{"compound": "L10 PtZn", "space_group": "P4/mmm", "system": "-2.4% biaxial strain in the (001) plane", "method": "PBEsol", "volume [Å³/atom]": 13.8, "observed": "unstrained PtZn (P4/mmm): volume = 14.40 Å³/atom (diffraction)"}
{"compound": "Zn₇S₄Se₃", "space_group": "R3m", "system": "-1.2% (0001) biaxial strain", "method": "Stillinger-Weber (force field)", "volume [Å³/atom]": 20.8}
{"compound": "TaSi3C4", "space_group": "P3m1", "method": "GFN1-xTB (tight binding)", "volume [Å³/atom]": 11.9}
{"compound": "SRO", "space_group": "Imma", "system": "pressure: 5 GPa", "method": "PET-OMat-S (machine-learned potential)", "volume [Å³/atom]": 12.1, "observed": "SrRuO3 (Pnma) at ambient pressure: volume = 12.08 Å³/atom (diffraction)"}